Benchmark for half-Heusler ScNiBi (F-43m)

### Lattice constant a
| source | value | notes |
|---|---|---|
| r²SCAN | 6.21 Å | calculated |
| GGA-PBEsol | 6.167 Å | calculated |
| GGA-PBE | 6.25 Å | calculated |
| experiment | 6.182 Å | powder XRD |
| experiment | 6.19 Å | half-Heusler (MgAgAs type), single crystal, X-ray diffraction |